Calculated properties

Compound & Space group & Case & experiment & Functional & Calculated band gap [eV] \\
\hline
HfS2 & P63mc & - & HfS2 (CdI2-type layered hexagonal, P-3m1): band gap = 2.01 eV (single crystal, 300 K, optical absorption) & DFT-LDA & 0.8 \\
TiNb & Pm-3m, No. 221 & - & - & DFT (PBE) & 0.0 \\
Pb4S3Se & Pmmm & -1.2% biaxial strain in the (001) plane & - & revTPSS & 0.2 \\
orthorhombic calcium chloride & Pnnm, No. 58 & - & band gap = 10.5 eV (single crystal, XPS and quantum yield) & r2SCAN meta-GGA & 6.0 \\